Calculated properties

tantalum(IV) carbide (TaC) [Fm-3m, No. 225], in the unit cell of ZrC / DFT-LDA / density of states at the Fermi level 0.367 states/eV per atom / mean Fermi velocity 8.748 10⁵ m/s
TiNb [Pm-3m, No. 221] / r²SCAN / density of states at the Fermi level 2.046 states/eV per atom / energy relative to the Pmmn structure 4.62 meV/atom
Mn2FeCo [P4/mmm, No. 123] / SCAN / density of states at the Fermi level 0.470 states/eV per atom / mean Fermi velocity 3.589 10⁵ m/s / spin polarisation near the Fermi level 69.57 % / largest spin moment on one atom 2.972 μB
PdAuSn8 [C222, No. 21], at 4 GPa / r²SCAN (remark: doubtful) / density of states at the Fermi level 0.389 states/eV per atom
Ta3Pt3Ge2Si [P-6, No. 174], in the unit cell of Ta3Co3Ge2Si / GGA-PBE / density of states at the Fermi level 0.659 states/eV per atom
PtNiGeSi [P21, No. 4], +3% equibiaxial strain in (100), other strain components zero / WC / density of states at the Fermi level 0.390 states/eV per atom
MoN [P-6m2], on the lattice of TaN / r2SCAN+rVV10 / density of states at the Fermi level 0.575 states/eV per atom / mean Fermi velocity 6.060 10⁵ m/s
Sn2GeTe3S2Se [P3m1, No. 156], in the unit cell of Sn2PtTe3S2Se / PBE+D3(BJ) / density of states at the Fermi level 0.492 states/eV per atom
manganese monoselenide (MnSe) [P63/mmc, No. 194] / DFT-LDA (remark: not the ground state; doubtful) / density of states at the Fermi level 0.848 states/eV per atom / mean Fermi velocity 2.796 10⁵ m/s / spin polarisation near the Fermi level -53.14 %
PdNiSi2 [Pmn21, No. 31] / DFT-LDA / density of states at the Fermi level 0.296 states/eV per atom
La3ScAg4 [Im-3m] / vdW-DF-C09 / density of states at the Fermi level 0.936 states/eV per atom
Pb2BiNbO6 [P4/mmm, No. 123] / GGA-PBE / density of states at the Fermi level 0.188 states/eV per atom
Mn2GaAlGe2 [P4mm, No. 99], biaxially strained by -2.4% in the (110) plane / r²SCAN / density of states at the Fermi level 0.363 states/eV per atom / spin polarisation near the Fermi level 41.67 % / largest spin moment on one atom 2.417 μB
Y2MnIrPb2 [P-4m2, No. 115] / r²SCAN / density of states at the Fermi level 0.546 states/eV per atom / spin polarisation near the Fermi level 67.92 % / largest spin moment on one atom 4.016 μB
monostrontium ruthenate (SrRuO3) [Imma, No. 74], at 5 GPa / r2SCAN+rVV10 / density of states at the Fermi level 0.255 states/eV per atom / spin polarisation near the Fermi level -99.89 % / largest spin moment on one atom 1.434 μB; vs measured: SrRuO3 (Pnma): ordered moment 1.4 μB (for Ru, at a low temperature, by neutron diffraction, on a powder)
rocksalt zirconium(III) nitride / DFT-LDA / density of states at the Fermi level 0.322 states/eV per atom / mean Fermi velocity 10.55 10⁵ m/s